{"compound": "(10-10) C14 Mn2Sc surface", "space_group": "P6_3/mmc", "system": "4.2 Å film", "method": "DFT-r2SCAN", "remark": "doubtful", "calculated bandgap energy [eV]": 0.00}
{"compound": "orthorhombic GeSe", "system": "2D sheet, 2 layers", "method": "rev-vdW-DF2", "calculated bandgap energy [eV]": 1.04, "observed": "GeSe (Pnma): band gap 1.26 eV (nanostructure, 4 layers, diffuse reflectance)"}
{"compound": "layered LiCoO2", "space_group": "R-3m", "method": "DFT-HSE06", "calculated bandgap energy [eV]": 4.26}
{"compound": "(010) SnGeTe2 surface", "space_group": "Cm", "system": "6.4 Å film", "method": "HSE06@PBE", "calculated bandgap energy [eV]": 0.88}
{"compound": "FeS2", "system": "slab cut parallel to the (001) plane, about 8 Å thick, with Se for the outermost S", "method": "HSEsol", "calculated bandgap energy [eV]": 1.87}
{"compound": "NiFe3Lu2B4C2", "space_group": "C222", "method": "DFT (LDA)", "calculated bandgap energy [eV]": 0.00}
{"compound": "SnPb4MgS6", "space_group": "P2/m", "method": "DFT-PBEsol", "remark": "doubtful: the gap is so narrow that the bands may be crossed or inverted", "calculated bandgap energy [eV]": 0.02}
{"compound": "MoWS2Se2", "space_group": "Cm", "method": "HSE06@PBE", "calculated bandgap energy [eV]": 1.33, "observed": "MoWS2Se2 (alloy, P63/mmc): optical gap 1.74 eV (nanostructure, UV-Vis absorbance)"}
{"compound": "TiZrSe2Te2", "space_group": "Pm", "system": "2D sheet, 1 layer", "method": "DFT-r2SCAN", "calculated bandgap energy [eV]": 0.00}
{"compound": "(11-20) AlGaIn2N4 surface", "space_group": "P3m1", "system": "8.4 Å film", "method": "DFT (LDA)", "calculated bandgap energy [eV]": 0.78}
{"compound": "(11-20) Zn3Cd2S5 surface", "space_group": "R3m", "system": "3.9 Å film", "method": "PBE+D3(BJ)", "calculated bandgap energy [eV]": 2.61}
{"compound": "(11-20) Sn2GeSeTe2 surface", "space_group": "P3m1", "system": "6.5 Å film", "method": "DFT-PBE", "calculated bandgap energy [eV]": 0.54}
{"compound": "ZnGa2S4", "space_group": "I-42m", "system": "(101) surface, 9.3 Å film", "method": "PBE+D3(BJ)", "calculated bandgap energy [eV]": 2.25}
{"compound": "(11-20) CaBa2F6 surface", "space_group": "P-3m1", "system": "8.5 Å film", "method": "HSE06@PBE", "calculated bandgap energy [eV]": 7.54}
{"compound": "(010) Ta2ZrC3 surface", "space_group": "Pmmn", "system": "9.1 Å film", "method": "DFT-PBE", "calculated bandgap energy [eV]": 0.00}
{"compound": "(11-20) Zn3CdO4 surface", "space_group": "P3m1", "system": "8.2 Å film", "method": "DFT-r2SCAN", "calculated bandgap energy [eV]": 1.34, "observed": "Zn3CdO4 (alloy, P63mc): band gap 2.46 eV (film, near-band-edge luminescence)"}
{"compound": "(110) RbBr surface", "space_group": "Pm-3m", "system": "22.4 Å film", "method": "HSE06@PBE", "calculated bandgap energy [eV]": 5.00, "observed": "bulk RbBr (rock salt, Fm-3m): band gap 7.2 eV (mostly low-temperature values)"}
{"compound": "ZrSiO4", "space_group": "I-4m2", "method": "HSE06@PBE", "calculated bandgap energy [eV]": 5.20, "observed": "ZrSiO4 (phase not stated): band gap 6.5 eV (approximate)"}
{"compound": "(100) AlGa surface", "space_group": "Aem2", "system": "13.7 Å film", "method": "DFT-PBEsol", "calculated bandgap energy [eV]": 0.00}
{"compound": "karrooite (MgTi2O5)", "space_group": "Cmcm", "system": "(001) surface, 5.1 Å film", "method": "RPBE", "calculated bandgap energy [eV]": 2.66, "observed": "bulk MgTi2O5 (pseudobrookite, Cmcm): band gap 3.4 eV"}
{"compound": "(001) monoclinic WZnO4 surface", "system": "10.0 Å film", "method": "HSE06@PBE", "calculated bandgap energy [eV]": 5.07}
{"compound": "Mo4S5Se3", "space_group": "Pm", "method": "DFT-HSE06", "calculated bandgap energy [eV]": 1.16}
{"compound": "(100) GeSc2S4 surface", "space_group": "I-4m2", "system": "7.8 Å film", "method": "DFT-PBEsol", "calculated bandgap energy [eV]": 0.59}
{"compound": "(010) LiC surface", "space_group": "Immm", "system": "16.9 Å film", "method": "HSE06@PBE", "calculated bandgap energy [eV]": 4.00}
{"compound": "TiSnBa2O6", "space_group": "P4/mmm", "method": "DFT-PBE", "calculated bandgap energy [eV]": 1.65}
{"compound": "(0001) Bi2Mg2Ca surface", "space_group": "P-3m1", "system": "22.8 Å film", "method": "WC", "calculated bandgap energy [eV]": 0.61}
{"compound": "Sb2SeTe2", "space_group": "R3m", "system": "2D sheet, 1 layer", "method": "PBE0@PBE", "calculated bandgap energy [eV]": 1.71, "observed": "bulk Sb2SeTe2 (alloy, R-3m): band gap 0.42 eV (98 K, FTIR)"}
{"compound": "NbTi5N6", "space_group": "C2/m", "method": "DFT-PBE", "calculated bandgap energy [eV]": 0.00}
{"compound": "(11-20) Ga5P3As2 surface", "space_group": "R3m", "system": "7.9 Å film", "method": "DFT-r2SCAN", "calculated bandgap energy [eV]": 1.41, "observed": "bulk GaAs0.4P0.6 (alloy, F-43m): band gap 2.1 eV (300 K)"}
{"compound": "NbLiO3", "system": "slab cut parallel to the (0001) plane, about 9 Å thick, with K for the outermost Li", "method": "HSE06@PBE", "calculated bandgap energy [eV]": 4.08}
{"compound": "(100) Rb4PCl surface", "space_group": "Pmn2_1", "system": "5.3 Å film", "method": "DFT-PBE", "remark": "doubtful", "calculated bandgap energy [eV]": 0.18}
{"compound": "Ge2TeSe", "space_group": "Pmc21", "system": "sheet, 2 layers", "method": "vdW-DF-cx", "remark": "doubtful: the cells may differ in a second way, such as a distortion that only some of them made, so their differences needn't come from the stated change", "calculated bandgap energy [eV]": 0.55}